Calculated properties

DFT-PBE gives ordered Zr0.5Ti0.5Si2 (#22) (+1.6% biaxial strain in the (001) plane) a theoretical electronic band gap of 0.00 eV.
DFT-PBEsol gives Al2 O6 Sn1 Sr1 (#155) a theoretical electronic band gap of 0.71 eV.
DFT-PBE gives ordered Sn0.5Si0.5O2 (#65) a theoretical electronic band gap of 1.57 eV.
DFT-r2SCAN predicts that an atomically thin sheet of Br1 Fe1 Ni1 P1 (-1.6% uniaxial strain in its plane, at right angles to a shortest lattice vector) has a theoretical electronic band gap of 0.00 eV.
LAK predicts that K2NiF4-type barium orthostannate (+3% biaxial strain in the (110) plane) has a theoretical electronic band gap of 3.46 eV.
B3LYP predicts that ordered Zr0.25Ti0.75O2 (#1) has a theoretical electronic band gap of 4.41 eV.
DFT-PBEsol predicts that MgAl2 (Fd-3m) has a theoretical electronic band gap of 0.00 eV.
DFT-PBE predicts that Si1 Ta1 (#194) (at 3 GPa) has a theoretical electronic band gap of 0.00 eV.
AM05 gives HfZr3O8 (Pmm2) (+1.5% biaxial strain in the (010) plane) a theoretical electronic band gap of 3.99 eV.
PBE0@PBE gives TlMgLaMoO6 (F-43m) a theoretical electronic band gap of 2.84 eV.
GW (G0W0@PBE) predicts that B1 Be2 F2 K1 O3 (#155) (at 10 GPa) has a theoretical electronic band gap of 11.31 eV. When B1 Be2 F2 K1 O3 (R32) at ambient pressure is measured, the optical gap is 8.45 eV (UV absorption edge).
DFT-r2SCAN predicts that Al4 Cu1 Ir1 (#65) has a theoretical electronic band gap of 0.00 eV.
DFT-r2SCAN predicts that Al1 As4 Ga4 N1 (#160) has a theoretical electronic band gap of 0.00 eV.
WC predicts that HfTa2N3 (P-3m1) has a theoretical electronic band gap of 0.00 eV.
DFT (LDA) predicts that TiCu (P4/nmm) (-3% biaxial strain in the (001) plane) has a theoretical electronic band gap of 0.00 eV.
DFT-HSE06 predicts that ordered ZnS0.5Te0.5 (#156) has a theoretical electronic band gap of 1.25 eV. When ZnS0.5Te0.5 (alloy) is measured, the band gap is 2.36 eV.
PBE+D3(BJ) gives Ca1 H1 Mg1 N1 (#109) (-1.5% biaxial strain in the (100) plane) a theoretical electronic band gap of 1.49 eV.
optB88-vdW predicts that LaSi (lanthanum monosilicide) (#63) has a theoretical electronic band gap of 0.00 eV. When LaSi (Pnma) is measured, the band gap is 0 eV (metallic, no gap).
rSCAN gives an atomically thin sheet of Hf1 Se8 W1 Zr2 a theoretical electronic band gap of 0.00 eV.
DFT-PBEsol predicts that inverse spinel iron(II,III) oxide (+2% uniaxial strain along [001], other dimensions held) has a theoretical electronic band gap of 0.00 eV.
DFT (LDA) predicts that ordered Mg0.75Cd0.25O (#221) (at 4.5 GPa) has a theoretical electronic band gap of 1.17 eV.
r2SCAN+D3(BJ) predicts that Al2CS (R3m) (-1.2% biaxial strain in the (0001) plane) has a theoretical electronic band gap of 1.19 eV.
LAK gives ordered Cd0.625Hg0.375S0.875Se0.125 (#160) a theoretical electronic band gap of 0.35 eV.
DFT-PBEsol gives YScO3 (yttrium scandate) (#167) (at 1.5 GPa) a theoretical electronic band gap of 3.78 eV. As measured, YScO3 (phase not stated) has a band gap of 5.8 eV (film, co-sputtered on Ge).
DFT (LDA) predicts that Au2 Ti1 (#139) has a theoretical electronic band gap of 0.00 eV.
GW (G0W0@PBE) predicts that rhombohedral boron nitride has a theoretical electronic band gap of 5.69 eV. Experimentally, BN (R3m) has an optical gap of 5.95 eV (3-layer polytype, 8 K, micro-photoluminescence).
HSEsol gives Pb1 Se2 Sn1 (#166) a theoretical electronic band gap of 0.29 eV.
HSE06@PBE gives Al2 Cd1 Hf1 O6 (#164) a theoretical electronic band gap of 3.41 eV.
DFT-PBE gives ordered Cd0.5Zn0.5Te0.5Se0.5 (#24) a theoretical electronic band gap of 0.72 eV.
HSE06@PBE gives rhombohedral lithium niobate (#161) (at 3 GPa) a theoretical electronic band gap of 5.49 eV. As measured, LiNbO3 (R3c) at ambient pressure has a band gap of 4.0 eV (approximate).
DFT-r2SCAN gives Hf1 O6 Sn1 Sr2 (#12) (at 4.5 GPa) a theoretical electronic band gap of 4.88 eV.
PW91 gives Cu1 F4 Ga1 (#65) (on the lattice of CuInF4) a theoretical electronic band gap of 0.00 eV.